Simulation summary

- In1 Sb1 Se2 Te1 in #160: PBE+D3(BJ) (remark: without LO-TO splitting) highest Γ-point phonon frequency 189 cm-1
- Mo1 Re1 S1 Se3 in #156: r²SCAN+rVV10 density of states N(E) averaged over approximately EF ± 0.2 eV 0.449 states/eV per atom
- Ca1 O3 Zr1 in #8, -2.4% (010) biaxial strain: DFT-PBEsol calculated direct gap Eg,dir 3.139 eV
- Pd2Ni2GeSi3 in Pm, +3% biaxial strain in the (001) plane: DFT-PBEsol density of states N(E) averaged over approximately EF ± 0.2 eV 0.263 states/eV per atom, strain energy per atom 15.11 meV per atom, average in-plane stress (tensile positive) 6.055 GPa
- Ag3 Br4 Cu1 in #166: DFT (LDA) E_form -0.5 eV/atom
- Ti8CN3 in C222: DFT-r2SCAN density of states N(E) averaged over approximately EF ± 0.4 eV 0.472 states/eV per atom
- wurtzite InP in #186, ε_[1-100] = +0.8%, uniaxial: DFT-PBE min. optical phonon freq. at Γ (imag. as negative) 46.72 cm-1
- rock-salt HfC: SevenNet-0 (machine-learned potential) (remark: without LO-TO splitting) highest Γ-point phonon frequency 358 cm-1
- Cu3 Mn1 Sb4 V1 in #194: DFT-PBE E_form -0.1 eV/atom
- C3 Mo1 Nb1 Ta1 in #156: DFT-r2SCAN density of states N(E) averaged over approximately EF ± 0.2 eV 0.458 states/eV per atom
- Au1 Ir1 Mo6 in #200, +1% (110) biaxial strain: rev-vdW-DF2 density of states N(E) averaged over approximately EF ± 0.2 eV 1.072 states/eV per atom
- B2 CoAl, +2% (001) biaxial strain: PET-OMat-S (machine-learned potential) (remark: without LO-TO splitting) highest Γ-point phonon frequency 312 cm-1
- Sb2 Sc2 Se1 Te5 in #8: DFT-PBEsol mean bond length between the Sc site and its 6 nearest neighbours 2.917 Å
- zinc-blende BeS: DFT-PBEsol relative permittivity εr (electronic contribution, averaged over directions) 5.394, direction-averaged n(0) 2.322, birefringence Δn (ne − no) 0.000
- OsCrO4 in C2/m: DFT-r2SCAN calculated Eg sampled on the k-grid (possibly larger than the full-zone gap, set to 0 when less than 0.1 eV) 0.00 eV
- CaMnO3 in Pnma, no spin: DFT-r2SCAN (remark: doubtful) calculated electronic band gap 0.0 eV; vs measured: CaMnO3 (Pnma): optical gap = 1.55 eV (at room temperature, from the onset of optical conductivity)
- Ba2 In1 O6 V1 in #123, using the Ba2InNbO6 cell parameters: DFT-r2SCAN density of states N(E) averaged over approximately EF ± 0.2 eV 0.093 states/eV per atom
- hcp Co, -4.5% biaxial strain in (0001), no Poisson relaxation: DFT-r2SCAN net magnetization 1.7 μB per atom; vs measured: unstrained Co (P63/mmc): saturation moment per atom = 1.72 μB (extrapolated to 0 K)
- Ca1 Mn1 Zn1 in #129: DFT (LDA) net magnetization 1.0 μB per atom
- C1 N5 Ta6 in #10, under 1.5 GPa: DFT-PBEsol mean atomic volume 11 Å3/atom
- Ba2 Hf1 O6 Pb1 in #65, using the Sr2HfPbO6 cell parameters: HSE06@PBE calculated direct gap Eg,dir 2.871 eV
- Cl1 Gd1 Mo1 O4 in #12: PBE+U lattice parameter a 10.37 Å, b lattice parameter 7.404 Å, cell parameter along the c axis 6.968 Å, ∠(a, c) of the conventional cell 106.9 deg
- Cr1 Na1 O2 in #12, ε_[001] = +3%, uniaxial: revPBE maximum local spin moment 2.334 μB
- Cu1 Os1 Zr2 in #123: SevenNet-l3i5 (machine-learned potential) mean atomic volume 18 Å3/atom
- Mo1 S4 W1, two-dimensional crystal, +0.75% in-plane biaxial strain: DFT-HSE06 calculated direct gap Eg,dir 2.314 eV
- BaBeSe2 in P3m1: DFT-PBEsol calculated density 4.410 g/cc, mean nearest-neighbour distance 2.453 Å, lattice parameter a 4.126 Å, cell parameter along the c axis 7.770 Å, average distance from the Se site to its first coordination shell 2.396 Å
- C1 In1 N2 Ti2 in #8, ε_[100] = +1%, uniaxial: DFT-PBE (remark: doubtful: the average over energy may be far from the value at the Fermi level itself, and can even change the other way) density of states N(E) averaged over approximately EF ± 0.4 eV 0.293 states/eV per atom
- tetragonal AgGaS2, +2% biaxial strain in (001), no Poisson relaxation: DFT (LDA) average in-plane stress (tensile positive) 3.250 GPa
- Nb3 P5 Ta2 in #38: PET-OMAD-S (machine-learned potential) E_form -1.1 eV/atom
- CdInAlO4 in Imma, +4.5% biaxial strain in the (001) plane, other dimensions held: optB86b-vdW calculated direct gap Eg,dir 1.003 eV
- S1 Se1 Zn2 in #156, +1% biaxial strain in (0001), no Poisson relaxation: DFT-PBE me* 0.13 m₀
- Cl4 Fe1 Rb1 in #123: DFT-PBEsol calculated electronic band gap 0.4 eV